Simulation summary

Crystal  Space group  System  Method  Remark  Volume [Å³/atom]  expt.
Ba3SrO2I4  Cm  -1.2% uniaxial strain along [010]  MACE-MPA-0 (machine-learned potential)  -  36.0  -
B2 NiMn  -  -  DFT (r2SCAN)  -  12.4  volume 13.23 Å³/atom (diffraction)
SrPbZrHfO6  I-4  -  DFT-PBEsol  -  13.7  -
Ti5NbC3N3  Cm  -2.4% uniaxial strain along [100]  DFT-PBEsol  -  9.7  -
trigonal LiCaAlF₆  No. 149  -  PET-MAD-S 1.6 (machine-learned potential)  -  11.6  LiCaAlF6 (P-31c): volume 11.63 Å³/atom (diffraction)
MgZnCl4  C2/m  +1.2% biaxial strain in the (100) plane  PBE+D3(BJ)  -  22.0  -
tetragonal MgLa₂O₄  No. 139  -  DFT-PBEsol  -  13.3  -
Ag2Ga  P-62m  -  DFT-PBEsol  -  16.3  -
orthorhombic HfZr₃O₈  No. 47  -  DFT (r2SCAN)  -  10.9  -
hexagonal WSSe  No. 187  P6̄m2 ordered phase, 5% dissimilar pairs  PBE+D3(BJ)  -  18.6  -
monoclinic Ga₂Al₅  No. 12  -  PET-OMAD-S (machine-learned potential)  -  16.4  -
rhombohedral CdMnSeTe  No. 160  uniaxial strain ∥ [0001]: +1%  DFT (LDA)  not the ground state  28.4  -
tetragonal Ti₂HgC₂  No. 99  -  DFT (LDA)  -  15.8  -
trigonal Sn₅Si₇  No. 156  (101̄0) plane strained biaxially by +1.6%  DFT-PBE  -  27.0  -
tetragonal Ba₂MnNiO₆  No. 123  -  MACE-MPA-0 (machine-learned potential)  -  13.1  -
trigonal Au₂Ga₂SSe₃  No. 156  -  r2SCAN+D4  -  24.2  -